Simulation summary

1. PtPdSi4 (R-3m): PET-MAD-S 1.6 (machine-learned potential) mean atomic volume 15 Å³ per atom
2. SnO (Pmn21), -1.2% biaxial strain in the (010) plane: rVV10 mean atomic volume 19 Å³ per atom; vs measured: unstrained SnO (P4/nmm): volume 17.46 Å³/atom (diffraction)
3. vacancy-ordered double perovskite Cs2TeCl6 (Fm-3m), at 2 GPa: LDA direction-averaged optical dielectric constant 3.922
4. 4H-Cu (P63/mmc): PBEsol mean atomic volume 11 Å³ per atom; vs measured: Cu (Fm-3m): volume 11.83 Å³/atom (diffraction)
5. Lu2ScAlO6 (I4/m), at 8 GPa: PBEsol mean atomic volume 10 Å³ per atom
6. Ti4C3N (Pm-3m): PBEsol electronic density of states near the Fermi level (within about 0.2 eV) 0.222 states/eV per atom, Voigt–Reuss–Hill shear modulus 206.8 GPa, polycrystalline Young's modulus (Hill) 496.5 GPa, elastic tensor component C11 582.9 GPa, elastic tensor component C12 122.8 GPa, elastic tensor component C44 192.6 GPa
7. α-Ga, -1% biaxial strain in the (100) plane: PBEsol electronic density of states near the Fermi level (within about 0.2 eV) 0.231 states/eV per atom, mean Fermi speed 7.913 10⁵ m/s
8. FeCoMnNi (Pmmm): PBE electronic density of states near the Fermi level (within about 0.2 eV) 1.336 states/eV per atom, spin polarisation in the vicinity of the Fermi level 37.80 %, maximum atom-resolved spin moment 1.619 μ_B
9. ordered Zr0.5Hf0.5O2 (P-4m2), at 6 GPa: PBE average electron effective mass 0.85 m_e
10. Fe3CoPd4Ni4 (Pmm2), -1.6% biaxial strain in the (001) plane: PBEsol net magnetization 1.2 μB/atom
11. Te (Pm-3m): LDA electronic density of states near the Fermi level (within about 0.4 eV) 0.577 states/eV per atom
12. rhombohedral Sb (R-3m), at 4.5 GPa: revTPSS mean Fermi speed 7.049 10⁵ m/s